Computed values

Compound; Space group; Case; lab value; Method; Remark; Result
triclinic Sc4GaB3O12; P-1; -; -; HSE06 hybrid DFT; doubtful: it includes the strain energy of another functional's geometry; formation energy -2.75 eV per atom
monoclinic MgZn3S2Te2; C2; -; -; DFT (PBEsol); -; calculated smallest direct gap 1.630 eV
tetragonal InGaAs2; P4/nmm; -; Ga0.5In0.5As (alloy): band gap = 0.8 eV (polycrystal, 100 K, direct, n = 5e16 to 2.5e18 cm-3, photoconductivity); DFT-LDA; -; calculated band gap 0.00 eV
LiNaCl2; I-42d; -; -; DFT (PBEsol); -; volume 24.2 Å³ per atom
rhombohedral HgGaSbTe; R3m; -; -; WC; -; calculated band gap 0.00 eV
trigonal Ga2PAs; P3m1; -; GaP0.5As0.5 (alloy, F-43m): smallest direct gap = 2.04 eV (polycrystal, 1e+17 carriers per cm³, 300 K, electroreflectance); HSE06 hybrid DFT; -; calculated smallest direct gap 1.661 eV
tetragonal Cu2GaBSe4; I-4; -; -; DFT (PBEsol); doubtful; static dielectric constant 12.5
SrHfNb2O8; P-3m1; -; -; r2SCAN meta-GGA; -; "lowest optical phonon at the zone centre (negative if imaginary) -62.89 cm⁻¹; mean electronic relative permittivity 3.413; long-wavelength refractive index (mean over directions) 1.848; birefringence (extraordinary less ordinary index) -0.038"
orthorhombic Mg2TaN3; Cmc21; -; -; BLYP; doubtful: it includes the strain energy of another functional's geometry; formation energy -1.41 eV per atom
rhombohedral BaPtSn2; R-3m; -; -; DFT (PBEsol); -; phonon-limited resistivity at 300 K 22.8 μΩ cm
tetragonal YTi2Rh3; P4/mmm; keeping the YHf2Rh3 lattice; -; DFT (PBEsol); without LO-TO splitting; highest zone-center phonon 247 cm⁻¹
orthorhombic SrSnO3; Cmcm; under uniaxial strain of +1.6% in the [100] direction, other dimensions fixed; unstrained SrSnO3 (perovskite, Pnma): optical gap = 4.06 eV; SCAN; -; calculated band gap 2.83 eV
monoclinic Rb2KInBr4; P2/m; under uniaxial strain of +1% in the [001] direction; -; DFT (PBEsol); -; volume 37.5 Å³ per atom
monoclinic InAl3; C2/m; -; -; PET-MAD-S 1.6 (machine-learned potential); -; formation energy 0.14 eV per atom
BiInO3; Pna21; +2.4% biaxial strain in the (001) plane; unstrained BiInO3 (Pna21): volume = 13.99 Å³/atom (diffraction); SevenNet-l3i5 (machine-learned potential); -; volume 14.9 Å³ per atom
orthorhombic Nb2Mo4IrPt; Pmmm; -; -; PET-OMat-S (machine-learned potential); -; lowest optical phonon at the zone centre (negative if imaginary) 80.48 cm⁻¹
tetragonal TaIrRhIn; I-4m2; -; -; r2SCAN meta-GGA; -; volume 16.1 Å³ per atom
trigonal PdCuSb2; P-3m1; -; -; r2SCAN meta-GGA; -; "density of states within about 0.2 eV of the Fermi level 0.403 states/eV per atom; Drude plasma energy (mean over directions) 6.657 eV; Drude plasma energy (in the basal plane) 6.977 eV; Drude plasma energy (along c) 5.967 eV; resistivity times mean free path, ρλ (mean over directions) 11.06 10⁻¹⁶ Ω m²; resistivity times mean free path, ρλ (in the basal plane) 10.24 10⁻¹⁶ Ω m²"
tetragonal Ru5GeSi4; P4/mmm; -; -; HSE06 hybrid DFT; doubtful: it includes the strain energy of another functional's geometry; formation energy -0.75 eV per atom
trigonal Cd3HgS2Se2; P3m1; -; -; PET-OMat-S (machine-learned potential); -; "lowest optical phonon at the zone centre (negative if imaginary) 24.19 cm⁻¹; mean lattice thermal conductivity at 300 K 1.840 W/(m K); lattice thermal conductivity across the c axis at 300 K 2.040 W/(m K); lattice thermal conductivity along the c axis at 300 K 1.438 W/(m K); mean lattice thermal conductivity at 300 K with a single isotope of each element 1.866 W/(m K)"
orthorhombic Al4NAs3; Amm2; (010) plane strained biaxially by +3%, remaining dimensions unchanged; -; PET-OMAD-S (machine-learned potential); -; lowest optical phonon at the zone centre (negative if imaginary) -123.9 cm⁻¹
cubic K2CdF6; Fm-3m; -; -; DFT (PBEsol); without LO-TO splitting; highest zone-center phonon 473 cm⁻¹
rhombohedral Na2MoBr6; R-3; under uniaxial strain of -4.5% in the [11-20] direction; -; PBEsol+DMFT; -; "largest lasting moment of a d shell in the paramagnet 1.925 μB; largest instantaneous moment of a d shell 2.362 μB; mass enhancement of the quasiparticles 3.349"
elpasolite Cs2AgSbCl6; -; -; -; HSE06 hybrid DFT; -; calculated smallest direct gap 3.295 eV
monoclinic Pb2MgSn3Se6; C2/m; -; -; DFT (PBEsol); -; bulk modulus 52 GPa
tetragonal AgZnAsO4; I-4; (001) plane strained biaxially by -0.75%; -; HSE06 hybrid DFT; -; calculated band gap 2.77 eV
rhombohedral HgSnCl6; R-3; -; -; DFT-LDA; -; bulk modulus 37 GPa
tetragonal BaMg3La2; P4/mmm; -; -; DFT (PBEsol); -; "lowest optical phonon at the zone centre (negative if imaginary) 59.89 cm⁻¹; resistivity from phonons at 300 K (in the basal plane) 69.20 μΩ cm; resistivity from phonons at 300 K (along c) 92.71 μΩ cm; electron-phonon coupling constant λ 0.547; electrons' mean free path at 300 K 2.980 nm"
orthorhombic Cu5Si; Cmmm; -; -; DFT (PBEsol); -; elastic Debye temperature 393.2 K
monoclinic As2Te2Se; P21/m; -; -; DFT (PBEsol); -; bulk modulus 23 GPa
tetragonal Na2Rb2SSe; P4mm; -; -; AK13; -; "mean electronic relative permittivity 2.723; long-wavelength refractive index (mean over directions) 1.650"
orthorhombic GaAlAsN; Pmc21; -; -; DFT (PBEsol); without LO-TO splitting; highest zone-center phonon 551 cm⁻¹